Calculated properties

LaVGe [P4/nmm, tetragonal] by r2SCAN => volume 24 Å³ per atom
Ba<sub>2</sub>CrF<sub>6</sub> [I4/mmm, tetragonal] by r2SCAN (remark: the magnetic order is undecided) => largest atomic moment 3.07 μB, magnetisation 0.33 T, size of the spin polarisation at Fermi level 100 %, lead of parallel spins over the best other order 0.2 meV per magnetic atom
LiZnAl<sub>3</sub>P<sub>4</sub> [P-4m2, tetragonal] by r2SCANh => calculated least direct gap 2.00 eV, density 2.73 g/cm³
Li<sub>2</sub>Mn<sub>3</sub>Te<sub>4</sub> [I-42m, tetragonal], transition: Curie by r2SCAN linear response => Curie-Weiss temperature by linear response -1045 K
SbSICl<sub>8</sub> [C2/m, monoclinic] by r2SCAN+D4 => volume 29 Å³ per atom
Ba<sub>2</sub>Cu<sub>3</sub>O<sub>5</sub> [Imm2, orthorhombic] by r2SCAN => formation energy -1.6 eV per atom
LuCoI<sub>4</sub>F [P-42c, tetragonal] by r2SCAN+U (remark: the magnetic order is undecided) => magnetic moment 0.0 μB per atom
(S2OF2)(CF4) [P1] by r2SCAN+D3 => formation energy -1.5 eV per atom
CsKBe<sub>2</sub>O<sub>3</sub> [C2/m, monoclinic] by diffusion Monte Carlo on cohesion (with LDA's fixed nodes, against r2SCAN+rVV10) => correction by diffusion Monte Carlo to the cohesive energy -0.18 eV per atom
delta-Ni<sub>2</sub>Al<sub>3</sub> by the RPA on formation and cohesion (on PBEsol's orbitals) => formation energy by the RPA -0.57 eV per atom; vs experiment: formation enthalpy = -283 kJ/mol (δ, 298 K)
magnesium silicide [Fm-3m, cubic] by HSE06 => calculated band gap 0.6 eV; vs experiment: band gap = 0.77 eV (antifluorite, 0 K, indirect)
WOs4 [P21/m] by r2SCAN => volume 14 Å³ per atom
YCrSbO<sub>6</sub> [C2, monoclinic] by r2SCAN+U => largest atomic moment 1.70 μB, magnetisation 0.21 T, lead of parallel spins over the best other order 1 meV per magnetic atom
nickel dichloride [Fd-3m, cubic] by r2SCAN+U => largest atomic moment 1.67 μB, magnetisation 0.38 T, lead of parallel spins over the best other order 4.1 meV per magnetic atom; vs experiment: NiCl2 (R-3m): ordered moment = 2.11 μB (for Ni)
cubic perovskite thallium manganese chloride [Pm-3m, cubic], transition: Néel by r2SCAN+rVV10 fit to orders => Curie-Weiss temperature by the fit to orders -363 K, magnon bandwidth by the fit to orders 31 meV, magnon speed by the fit to orders 13.3 km/s; vs experiment: Curie-Weiss temperature = -231 K (powder, fit above 160 K)
LaYIr<sub>3</sub>Pt [R-3m, rhombohedral] by r2SCAN => shear modulus 77 GPa, Young's modulus 203 GPa
cesium titanium(IV) iodide [P-3m1, trigonal] by rev-vdW-DF2 => formation energy -1.2 eV per atom
Nb<sub>2</sub>Mn<sub>3</sub>Fe [Ama2, orthorhombic] by r2SCAN => formation energy 0.0 eV per atom
Tl2AgGaF6 [R-3], gap: HSE06, wavelength: 589, thickness: 500 by r2SCAN+rVV10 with independent particles and HSE06's gap, at 589 nm => refractive index at 589 nm, if that lies below the direct gap 1.80, birefringence at 589 nm, if that lies below the direct gap 0.023
CaF<sub>2</sub>·6H<sub>2</sub>O [C2, monoclinic] by r2SCAN+D3 => magnetic moment 0.0 μB per atom
NaCuMnO4 [C2/m] by r2SCAN+U => density 4.30 g/cm³
Cs<sub>2</sub>ZrTe<sub>2</sub>S [Cmcm, orthorhombic] by PBE => volume 44 Å³ per atom
Pr3TiBi5 [P63/mcm] by r2SCAN+rVV10 => volume 29 Å³ per atom
SrRu<sub>3</sub>B<sub>2</sub> [P6/mmm, hexagonal] by r2SCAN => volume 14 Å³ per atom